DFT results

MoC3OS2Cl7 [Pc, no. 7]; r2SCAN+U+rVV10; volume per atom 22.2 A^3/atom [expt.: volume 23.39 Å³/atom (diffraction)]
Rb2NaTcF6 [I4/mmm]; r²SCAN; E_above_hull 49 meV atom⁻¹; cohesive energy 4.18 eV/atom; mass per unit volume 4.32 g cm⁻³